[SevenNet-l3i5 (machine-learned potential)] HfTiN [C2/m]: volume = 14.2 Å^3/atom
[PBEsol] ordered Mg0.5Zn2.5Hf2 [P4/mmm]: volume = 17.2 Å^3/atom
[r2SCAN] Pb2Si5Ge3O18 [Pm]: volume = 12.6 Å^3/atom
[SevenNet-l3i5 (machine-learned potential)] TiNi2Sn intermetallic [Fm-3m]: volume = 14.3 Å^3/atom; vs measured: volume 14.11 Å³/atom (diffraction)
[PBEsol] Ni2Fe2CoPd2 intermetallic [Pm]: volume = 12.1 Å^3/atom
[HSE06] Hf2ZrNi4Ge2Si2 [Imm2]: volume = 14.3 Å^3/atom
[r2SCAN] SrCuGa2Al intermetallic [I-4m2]: volume = 19.7 Å^3/atom
[PBEsol] AcGaF6 [R-3m]: volume = 12.7 Å^3/atom
[PBEsol] Ho2SbO2 [I4/mmm]: volume = 19.0 Å^3/atom
[PET-OMAD-S (machine-learned potential)] titanium niobium nitride Ti4NbN5 [Fmmm]: volume = 9.6 Å^3/atom
[r2SCAN] ScPdAu4 [C2/m]: volume = 17.2 Å^3/atom
[BEEF-vdW] AgIn2AsTe2 [I-4m2]: volume = 34.1 Å^3/atom
[r2SCAN] Li6P2Te3Se5 [P1]: volume = 25.6 Å^3/atom
[r2SCAN] TiCu5Au4 intermetallic [C2/m]: volume = 14.4 Å^3/atom
[r2SCAN] TaPt intermetallic [Cmcm]: volume = 16.6 Å^3/atom
[GAM] Nb4Ru4C3N [I4mm]: volume = 12.1 Å^3/atom